Computed values

| Compound | Space group | System | Functional | Remark | Result | observed |
|---|---|---|---|---|---|---|
| rhombohedral SrS₂O₆ | R3 | 2D sheet, 2 layers | HSE06+D3 | - | valence band maximum below the vacuum level 9.1 eV | - |
| CuAl8 | I4/mmm | - | EAM (force field) | - | average volume per atom 15 Å³ per atom | - |
| monoclinic MgCo₆Zn₆ | C2/m | gold at the cobalt position (Au_Co) (site 1 of 2), 1 in 12 | DFT (PBEsol) | - | density of electronic states g(E) within roughly 0.4 eV on either side of the Fermi level 0.791 states/eV per atom; spin polarization near EF -52.75 %; total magnetic moment per cell 13.62 μ_B; maximum spin magnetic moment on a single atom 1.452 μ_B | - |
| Ti2AlC MAX phase | P63/mmc | - | hybrid DFT (HSE06) | - | density of electronic states g(E) within roughly 0.4 eV on either side of the Fermi level 0.267 states/eV per atom | - |
| In2TeSe | Cm | - | rVV10 | doubtful: it relaxed to a cell whose proportions differ from the given one's by over 8% | directional harmonic mean hole mass ⟨1/mh*⟩⁻¹ 0.232 m_e | - |
| MoSi2-type Ti2Pd | I4/mmm | In substituting for Ti, 1 in 18 | N12 | - | density of electronic states g(E) within roughly 0.4 eV on either side of the Fermi level 0.924 states/eV per atom | - |
| hexagonal ScPt₃Al₂ | P6₃/mmc | neutral scandium on the aluminum site (Sc_Al), 48-atom cell, from the pure elements | DFT (r2SCAN) | - | ΔEf 0.1 eV | - |
| In2GeSiO7 | Cm | Sn substituting for In, 1 in 6 | hybrid DFT (HSE06) | doubtful: it includes the strain energy of another functional's geometry | ΔE_sub 2.0 eV | - |
| monoclinic Ca₃Ag₂Ge₄ | C2/m | - | DFT (r2SCAN) | doubtful: the k-mesh, or the interpolation on it, may be too coarse | unit-cell edge length a 11.20 Å; unit-cell edge length b 4.304 Å; lattice constant c 8.588 Å | - |
| orthorhombic ScIn₃GaN₅ | Imm2 | (1 0 0) surface, 6.9 Å film | DFT (PBEsol) | doubtful: the cells may differ in a second way, such as a distortion that only some of them made, so their differences needn't come from the stated change | computed band gap 0.6 eV | - |
| monoclinic Ni₂Cu | C2/c | (0 0 1) surface, 10.1 Å film | HSEsol | doubtful: the cells may be in different spin or electronic states, so their differences needn't come from the stated change | density of electronic states g(E) within roughly 0.2 eV on either side of the Fermi level 0.233 states/eV per atom; spin polarization near EF 7.14 %; maximum spin magnetic moment on a single atom 0.974 μ_B | - |
| orthorhombic BaGa₂Si₂ | Cmcm | - | DFT-LDA | doubtful: it includes the strain energy of another functional's geometry | ΔHf -0.3 eV per atom | - |
| tetragonal SrMg₂PtIn | I4mm | mercury at the indium position (Hg_In), 1 in 5 | DFT (r2SCAN) | - | unit-cell edge length a 4.412 Å; lattice constant c 12.63 Å; mean distance between the dopant and its 5 nearest neighbours 2.930 Å; ΔV_atom/V_atom -0.623 % | - |
| V2MoAu | P4/mmm | (110) surface, 4.4 Å film | hybrid DFT (HSE06) | - | computed band gap 0.0 eV | - |
| orthorhombic TiGe₂ | Pnma | - | PET-OMAD-S (machine-learned potential) | - | average volume per atom 16 Å³ per atom | TiGe2 (Fddd): volume = 15.97 Å³/atom (diffraction) |
| tetragonal NbWMo₂ | P4/mmm | neutral missing tungsten atom (V_W), 32-atom cell | DFT (r2SCAN) | - | density of electronic states g(E) within roughly 0.4 eV on either side of the Fermi level 0.638 states/eV per atom | - |